{"formula": "Cs5F11Mn2Tl2", "sg": "Amm2", "xc": "r2SCAN+U", "mean atomic volume [Å³ per atom]": 22}
{"formula": "AgGaO2", "sg": "I-42d", "xc": "HSE", "mean atomic volume [Å³ per atom]": 14, "lab value": "AgGaO2 (Pna21): volume 13.59 Å³/atom (293 K, diffraction)"}